InPN2 (space group P3m1)
functional: DFT (PBEsol)
N(E) within ~0.2 eV of E_F: 0.231 states/eV per atom
Fermi-surface average of v_F: 4.842 10⁵ m/s

ordered Hf0.25Zr0.75O2 (space group P-42m)
functional: DFT (PBE)
remark: doubtful: it includes the strain energy of another functional's geometry
formation energy per atom: -3.41 eV atom⁻¹

SiC (space group Pmma)
functional: DFT (PBE)
formation energy per atom: 0.50 eV atom⁻¹
observed: SiC (cubic, beta, F-43m): formation enthalpy -65.3 kJ/mol (298.15 K)

InC (space group P63/mmc)
functional: DFT (r2SCAN)
wavenumber of the lowest-lying optical phonon at the Brillouin zone centre (negative if imaginary): 70.72 cm⁻¹

CrB-type GaNd
functional: DFT (PBEsol)
net magnetic moment μ: 1.87 μ_B/atom

Mg2GeO2Se2 (space group Cm), uniaxial ε_[010] = -4.5%, ε_⊥ = 0
functional: DFT (PBEsol)
remark: doubtful
hole conductivity effective mass (directional harmonic mean): 1.287 mₑ

IrCu2Al3 (space group Fmm2), at 6 GPa
functional: DFT (r2SCAN)
N(E) within ~0.2 eV of E_F: 0.291 states/eV per atom

WVSe2Te2, sheet, on the lattice of WMoSe2Te2
functional: RPBE
remark: doubtful
electron work function: 4.51 eV

MnFe2Ni3 (space group P2/m)
functional: MEAM (force field)
B_0: 172 GPa

D022 Al3Nb
functional: DFT (PBE)
N(E) within ~0.2 eV of E_F: 0.136 states/eV per atom
directionally averaged bare plasma frequency: 1.630 eV
direction-averaged ρλ: 68.73 10⁻¹⁶ Ω m²
in-plane ρλ product: 78.43 10⁻¹⁶ Ω m²

HfTiO4 (space group P-421m)
functional: DFT (PBEsol)
remark: without LO-TO splitting
highest-frequency Γ mode without LO–TO splitting: 801 cm⁻¹

alpha-Cd3TeO6
functional: RPBE
calculated direct band gap: 0.689 eV

Ti3WO8 (space group Cm), (001) biaxial strain, ε = -1.6%
functional: DFT-LDA
N(E) within ~0.4 eV of E_F: 0.219 states/eV per atom
energy difference ΔE with respect to the unstrained lattice: 7.315 meV/atom
mean biaxial stress (tension positive): -6.232 GPa

WTi (space group Cmmm)
functional: DFT (r2SCAN)
mean atomic volume: 16.0 Å³/atom

zinc-blende CdS (space group F-43m), +1.5% axial strain in the [111] direction
functional: Stillinger-Weber (force field)
energy difference ΔE with respect to the unstrained lattice: 1.922 meV/atom
stress along the uniaxial loading direction (positive for tension): 1.651 GPa

LiCuO (space group I4/mmm), +1.12% shear strain between [110] and [001]
functional: DFT (PBE)
remark: doubtful
conduction-band effective mass: 0.68 mₑ

TiTa2NbCo8 (space group R3m), +1.6% uniaxial strain along [0001]
functional: DFT (PBEsol)
mean atomic volume: 12.2 Å³/atom

ScInCu2O4 (space group P-3m1)
functional: SevenNet-0 (machine-learned potential)
modulus of rigidity (Hill average): 32.94 GPa
Young's modulus E in the Hill approximation: 91.04 GPa
C11: 172.3 GPa
C12: 79.03 GPa
C13: 98.80 GPa
C33: 315.6 GPa

SnGe (space group F-43m)
functional: DFT (PBEsol)
crystal density: 5.555 g cm⁻³
⟨d_NN⟩: 2.648 Å
lattice parameter a: 6.116 Å
smallest separation between any tin atom and another atom: 2.648 Å

AlYO3 (space group I4/mcm)
functional: DFT (r2SCAN)
mean atomic volume: 10.0 Å³/atom
observed: AlYO3 (P63/mmc): volume 12.34 Å³/atom (diffraction)

TiMnTlO4 (space group Pnma)
functional: PBE+U
net magnetic moment μ: 0.00 μ_B/atom

ordered Ga0.5Al0.5P0.5Sb0.5 (space group R3m), (0001) biaxial strain, ε = +1%
functional: DFT (PBE)
remark: without LO-TO splitting
highest-frequency Γ mode without LO–TO splitting: 350 cm⁻¹

Cs4InNbBr12 (space group R-3m), -0.8% uniaxial strain along [11-20]
functional: DFT (PBEsol)
calculated direct band gap: 0.479 eV

TaOCl3 (space group P42/mnm), at a pressure of 1.5 GPa
functional: r2SCAN+D3(BJ)
lattice parameter a: 10.58 Å
cell length c: 3.794 Å
crystal density: 4.743 g cm⁻³
⟨d_NN⟩: 2.180 Å
⟨d⟩ from the Ta site to its 2 NNs: 1.911 Å

AlIrMnTa (space group F-43m)
functional: DFT-LDA
mean atomic volume: 13.6 Å³/atom

BiInS2 (space group P-6m2), at a pressure of 6 GPa
functional: DFT (PBEsol)
lattice parameter a: 3.554 Å
cell length c: 8.694 Å
crystal density: 6.774 g cm⁻³
⟨d_NN⟩: 2.585 Å
shortest Bi nearest-neighbour distance: 2.739 Å
longest center-to-vertex distance in the Bi coordination polyhedron: 2.739 Å

HfVSe4 (space group P4/mmm)
functional: DFT-LDA
remark: doubtful
N(E) within ~0.2 eV of E_F: 0.502 states/eV per atom
spin polarization near the Fermi level: 63.43 %

PbCu2O2 (space group C2/c), (010) biaxial strain, ε = -1.5%
functional: DFT-LDA
calculated direct band gap: 0.708 eV
observed: unstrained PbCu2O2 (C2/c): band gap 1.7 eV (powder, optical measurement)

Al5B2P7 (space group Imm2)
functional: DFT (PBE)
hole conductivity effective mass (directional harmonic mean): 0.336 mₑ

ZrSiC2 (space group P63mc)
functional: DFT (PBE)
C13: 114.7 GPa
C33: 250.8 GPa
C44: 20.88 GPa
Poisson's ratio (Voigt–Reuss–Hill average): 0.363
isotropic aggregate V_P: 7.058 km/s
polycrystalline transverse sound velocity: 3.277 km/s

Ni3Co2Si10 (space group Immm), -1.5% axial strain in the [100] direction
functional: DFT-LDA
remark: doubtful: the average over energy may be far from the value at the Fermi level itself, and can even change the other way
N(E) within ~0.4 eV of E_F: 0.172 states/eV per atom

AlYLa2O6 (space group P4/mmm), in the unit cell of La2ScAlO6
functional: HSE03
calculated direct band gap: 2.623 eV